Calculated properties

Formula	Space group	System	expt.	Method	Remark	Result
Hf2NiIr5	P4/mmm	-	-	r2SCAN	-	formation energy from the elements -0.79 eV/atom
NaCu3Te2	C2/m	-	-	the Wannier-Mott model (on r2SCAN's masses and permittivity)	-	exciton Bohr radius (Wannier-Mott model) 42.4 Å; Eb (Wannier-Mott) 0.017 eV
rhombohedral NaAsF6	R-3	gap: HSE06, wavelength: 589, thickness: 500	-	r2SCAN with independent particles and HSE06's gap, where absorption reaches 1 per μm	by direct transitions alone, 0.48 eV above the indirect gap	absorption onset (α = 1 μm⁻¹) 8.76 eV
Sc2Pt3In	P-3m1	-	-	r2SCAN	-	V/N 17.7 Å³/atom
Ni2MnO4	Cmmm	-	-	HSE06	-	calculated energy gap 3.32 eV
ScMo2AlC2	P63/mmc	-	-	isotropic Eliashberg theory in PBEsol	-	isotropic Eliashberg Tc 0.5 K
IrTe2	P-3m1	-	IrTe2 (C2): volume = 23.77 Å³/atom (100 K, diffraction)	PBEsol	-	V/N 23.8 Å³/atom
Th3C5	C2	-	-	r2SCAN+rVV10	-	signed spin polarisation of the current (majority +, minority −) 0.0 %; rms Fermi velocity 5.94 10⁵ m/s; lowest intraband plasma frequency over all polarization directions 2.83 eV; ρλ product 16.2 10⁻¹⁶ Ω m²; resistivity × electron MFP, best axis 11.3 10⁻¹⁶ Ω m²; resistivity–mean free path product along the least favorable axis 33.4 10⁻¹⁶ Ω m²